DFT results

Formula & Space group & Case & Functional & V/N [Å3/atom] & lab value \\
\hline
In2FeAlO6 & C2/m & - & MACE-MPA-0 (machine-learned potential) & 12 & - \\
HfNbC$_2$ & P4/mmm, No. 123 & - & r2SCAN meta-GGA & 12 & - \\
ordered W$_{0.75}$Mo$_{0.25}$Ge$_{0.25}$Si$_{1.75}$ & Cm, No. 8 & biaxial ε$_∥$ = -1.2%, (001) plane & r2SCAN meta-GGA & 13 & - \\
Au$_3$InSn$_4$ & P-3m1, No. 164 & biaxial ε$_∥$ = -1.5%, (11-20) plane & GGA-PBEsol & 24 & - \\
Cu$_3$Ni$_2$ & P4/mmm, No. 123 & - & SevenNet-0 (machine-learned potential) & 11 & - \\
ordered Sc$_{0.5}$Al$_{0.5}$N & P-4m2, No. 115 & - & MACE-MPA-0 (machine-learned potential) & 13 & - \\
RhPtCu$_6$ & P-6m2, No. 187 & biaxial ε$_∥$ = +2%, (10-10) plane & SevenNet-l3i5 (machine-learned potential) & 13 & - \\
Co$_4$Pd & Cmcm, No. 63 & -3% [100] uniaxial strain & MEAM (force field) & 12 & - \\
BaSr$_2$Sn$_3$O$_6$ & C2, No. 5 & biaxial ε$_∥$ = -3.6%, (001) plane & r2SCAN meta-GGA & 17 & - \\
In & Im-3m & - & r2SCAN meta-GGA & 27 & In (I4/mmm): volume 25.49 Å³/atom (diffraction) \\
SnCSi$_2$O$_8$ & C2, No. 5 & biaxial ε$_∥$ = +3%, (010) plane & CHGNet 0.3.0 (machine-learned potential) & 13 & - \\
ordered Sn$_{0.25}$Ge$_{0.375}$Si$_{0.375}$ & Cm, No. 8 & +1% [100] uniaxial strain & MACE-MPA-0 (machine-learned potential) & 25 & - \\